Calculated properties

According to DFT (r2SCAN), TaPt₂ (Cmcm, no. 63) has a ΔHf of -0.78 eV atom⁻¹. At the DFT (r2SCAN) level, Zr₁₅Co₁₃Bi₁₅ (R3m, no. 160) shows a ΔHf of -0.41 eV atom⁻¹. According to r²SCANh, Y12O12(CN2)4TeSe (P2/m) has a ΔHf of -2.64 eV atom⁻¹. At the DFT (r2SCAN) level, Cd₃Al₇B₁₂ (P6̄m2, no. 187) shows a ΔHf of -0.01 eV atom⁻¹. At the DFT (r2SCAN) level, Be₂Te₃O₈ (C2/c, no. 15) shows a ΔHf of -1.60 eV atom⁻¹. At the DFT (r2SCAN) level, Cu₆CdAl₈ThO₂₄ (Pm3̄, no. 200) shows a ΔHf of -2.25 eV atom⁻¹. According to HSE06+D3, InSb3Te6 (P21/m) has a ΔHf of -0.10 eV atom⁻¹. According to DFT (r2SCAN), Hf12TlInGe4C6 (P-6) has a ΔHf of -0.83 eV atom⁻¹. According to DFT (r2SCAN), Bi₂S₃ (R3̄m, no. 166) has a ΔHf of -0.40 eV atom⁻¹. Experiment gives Bi2S3 (Pnma) a formation enthalpy of -143.1 kJ/mol, or -0.2966 eV/atom (298 K, tabulated standard enthalpy of formation). At the DFT (r2SCAN) level, CoNiGe₂ (Pmn2₁, no. 31) shows a ΔHf of -0.18 eV atom⁻¹. At the hybrid DFT (HSE06) level, Sr₂Ca(BO₃)₂ (C2/m, no. 12) shows a ΔHf of -2.96 eV atom⁻¹. According to r²SCAN+rVV10, Ir₃Pt₇Ge₂ (P3m1, no. 156) has a ΔHf of -0.03 eV atom⁻¹. According to DFT (r2SCAN), Li₁₁Zr₂₄N₃₆H (Pmm2, no. 25) (no spin) has a ΔHf of -1.68 eV atom⁻¹. At the r²SCAN+U level, βII-Li₂CoSiO₄ shows a ΔHf of -2.45 eV atom⁻¹. At the DFT (PBEsol) level, Ti₄N₅ (Cmcm, no. 63) shows a ΔHf of -1.60 eV atom⁻¹. At the r²SCANh level, Ca₁₆La₇Sb₈AsO₄₈ (P1, no. 1) shows a ΔHf of -2.78 eV atom⁻¹.